europium gallium selenide EuGa2Se4 (Fddd) by optB88-vdW -> lattice constant a 12.929 Å, lattice constant b 21.360 Å, lattice constant c 21.515 Å; vs experimental value: a = 12.736, b = 21.336, c = 21.579 Å (diffraction, on the paper's own axes)
coulsonite (V2FeO4) by LAK (remark: in its own antiferromagnetic order) -> net moment 0.00 μB/atom; vs experimental value: saturation moment per atom = 0.279 μB (spinel, 4.2 K)
rock salt RbBr (Fm-3m) by r2SCAN0 -> calculated least direct gap 6.48 eV; vs experimental value: band gap = 7.4 eV (rocksalt)
AgTe (Pnma) by revTPSS (remark: it relaxed far from the starting structure) -> volume 24.5 Å³/atom; vs experimental value: volume = 25.74 Å³/atom (diffraction)
copper manganese oxide CuMnO2 (C2/m) by SCAN -> spin moment of Mn 3.22 μB; vs experimental value: ordered moment = 3.03 μB (for Mn, 4 K, neutron powder diffraction)
Nb2Cs3AsSe11 (Cc) by MS2 -> lattice constant a 15.338 Å, lattice constant b 14.209 Å, lattice constant c 10.318 Å, cell angle β 96.95 degrees
CaWO4 (I41/a) by HSEsol (remark: of the electrons alone, at long wavelengths) -> refractive index 1.87, birefringence 0.0131; vs experimental value: refractive index = 1.92 (at 430 nm), size of the birefringence = 0.016 (scheelite, single crystal, at 589 nm)
half-Heusler BiPdEr by optB88-vdW -> bulk modulus 85 GPa
Heusler AlTiCo2 (Fm-3m) by HSE06+D3 -> volume 12.0 Å³/atom
rock-salt YbSe (Fm-3m) by PET-OMat, Reuss's bound at 300 K, on a structure that the potential relaxed and DFT didn't -> bulk modulus 78 GPa; vs experimental value: bulk modulus = 61 GPa
cerium nickel carbide CeNiC2 (Amm2) by LAK -> energy of formation -0.25 eV/atom
CsCl-type PdLu by HSE06 -> net moment 0.13 μB/atom
manganese boride MnB4 (P21/c) by HSE06 -> bulk modulus 289 GPa; vs experimental value: bulk modulus = 254 GPa (monoclinic, Peierls-distorted, synchrotron powder X-ray diffraction in diamond anvil cell)
tetragonal Na3SbS4 by r2SCAN0 -> volume 23.2 Å³/atom; vs experimental value: volume = 23.39 Å³/atom (diffraction)
Na (Im-3m) by r2SCAN, Reuss's bound at 300 K -> bulk modulus 7 GPa; vs experimental value: bulk modulus = 6.8 GPa (bcc, 298 K)
barium manganese fluoride BaMnF4 (Cmc21) by HSEsol -> energy of formation -3.50 eV/atom